First-principles data

Hg3SeTe2 (No. 44) by Stillinger-Weber (force field) → K0 45 GPa
dititanium carbide (Ti2C) (No. 227) by GFN1-xTB (tight binding) → K0 206 GPa
ZrZn3 (Pm-3m) by DFT-r2SCAN → K0 106 GPa
nickelous oxide (NiO) (No. 166) by DFT-PBEsol → K0 224 GPa; vs experimental value: bulk modulus 203 GPa (powder, synchrotron x-ray diffraction to 8 GPa)
As2Ca2OSr2 (No. 44) by DFT-r2SCAN → K0 53 GPa
InNO4 (No. 152) by MACE-MPA-0 (machine-learned potential) → K0 103 GPa
As2Ba2O5 (No. 14) by SevenNet-l3i5 (machine-learned potential) → K0 37 GPa
yttrium scandium aluminum nitride (YScAlN3) (No. 156) by MACE-MPA-0 (machine-learned potential) → K0 190 GPa